Computed values

WMnFeAl in F$\bar{4}$3m, No. 216, biaxially strained by +2% in the (001) plane by r2SCAN (remark: without LO-TO splitting) => highest zone-center phonon frequency 362 cm⁻¹
Pt4GeSi in P4/mmm by PET-OMat-S (machine-learned potential) (remark: without LO-TO splitting) => highest zone-center phonon frequency 372 cm⁻¹
BaO4 in P2/m, on the lattice of CaO4 by r2SCAN+D3(BJ) (remark: without LO-TO splitting) => highest zone-center phonon frequency 1437 cm⁻¹
ZnAl$_2$Se$_4$ in I$\bar{4}$2m, No. 121, biaxially strained by +1% in the (110) plane by PBEsol (remark: without LO-TO splitting) => highest zone-center phonon frequency 400 cm⁻¹
Sc$_2$PdAg in Fm$\bar{3}$m, No. 225 by PBEsol (remark: without LO-TO splitting) => highest zone-center phonon frequency 228 cm⁻¹
NaIrTe$_2$ in P6$_3$/mmc, No. 194, biaxially strained by +1.5% in the (0001) plane by HSE06 (remark: without LO-TO splitting) => highest zone-center phonon frequency 182 cm⁻¹
Ag2CdSiSe2Te2 in Fmm2 by PET-MAD-S 1.6 (machine-learned potential) (remark: without LO-TO splitting) => highest zone-center phonon frequency 367 cm⁻¹
AuSbAs in P3m1, No. 156 by PBEsol (remark: without LO-TO splitting) => highest zone-center phonon frequency 141 cm⁻¹
Y$_2$PdAg in P4/mmm, No. 123, biaxially strained by +2% in the (110) plane by optPBE-vdW (remark: without LO-TO splitting) => highest zone-center phonon frequency 156 cm⁻¹
NbRh$_2$Al$_3$ in P4/mmm, No. 123, (001) biaxial strain, ε$_∥$ = +2%, ε$_⊥$ = 0 by PBEsol (remark: without LO-TO splitting) => highest zone-center phonon frequency 372 cm⁻¹
Zn3MoN4 in I-42m by HSE06 (remark: without LO-TO splitting) => highest zone-center phonon frequency 885 cm⁻¹
SrSnSSe in P4/mmm, No. 123 by r2SCAN (remark: without LO-TO splitting) => highest zone-center phonon frequency 220 cm⁻¹
ordered Hf$_{1.5}$Ti$_{0.5}$Sn in Fmm2, No. 42 by PBEsol (remark: without LO-TO splitting) => highest zone-center phonon frequency 274 cm⁻¹
Te in R$\bar{3}$, No. 148, 1 GPa by WC (remark: without LO-TO splitting) => highest zone-center phonon frequency 127 cm⁻¹ [observed: Te (P3221) at ambient pressure: highest zone-centre phonon = 141 cm⁻¹ (Raman at room temperature)]
TiPt2S3Se3 in Cm, on the lattice of HfPt2S3Se3 by rVV10 (remark: without LO-TO splitting) => highest zone-center phonon frequency 364 cm⁻¹
ScNbS4 in P2/c by r2SCAN (remark: without LO-TO splitting) => highest zone-center phonon frequency 421 cm⁻¹
In$_3$TiRh$_4$ in P4/mmm, No. 123 by r2SCAN (remark: without LO-TO splitting) => highest zone-center phonon frequency 238 cm⁻¹
α-AgGaO$_2$ in R$\bar{3}$m, No. 166, +2% uniaxial deformation along [11$\bar{2}$0], cell otherwise fixed by HSE06 (remark: without LO-TO splitting) => highest zone-center phonon frequency 663 cm⁻¹ [observed: unstrained AgGaO2 (3-layer polytype, R-3m): highest zone-centre phonon = 674 cm⁻¹ (powder, Raman)]
NaPSe$_3$ in C2/m, No. 12 by PET-OMat-S (machine-learned potential) (remark: without LO-TO splitting) => highest zone-center phonon frequency 464 cm⁻¹
Fe$_3$Si in Fm$\bar{3}$m, No. 225, -3.6% uniaxial deformation along [110], cell otherwise fixed by HSE06 (remark: doubtful; without LO-TO splitting) => highest zone-center phonon frequency 356 cm⁻¹
La$_5$YIn$_2$N$_2$ in I4/mmm, No. 139 by SevenNet-0 (machine-learned potential) (remark: without LO-TO splitting) => highest zone-center phonon frequency 393 cm⁻¹
beta-As2Te3 in R-3m, -0.8% biaxial strain in the (0001) plane by r2SCAN+D3(BJ) (remark: without LO-TO splitting) => highest zone-center phonon frequency 211 cm⁻¹ [observed: unstrained As2Te3 (R-3m): highest zone-centre phonon = 198.3 cm⁻¹ (powder, 295 K, Raman scattering)]
HgZnSTe in I2$_1$2$_1$2$_1$, No. 24 by PBEsol (remark: without LO-TO splitting) => highest zone-center phonon frequency 294 cm⁻¹
Zr$_4$AlGe in I422, No. 97 by r2SCAN (remark: without LO-TO splitting) => highest zone-center phonon frequency 323 cm⁻¹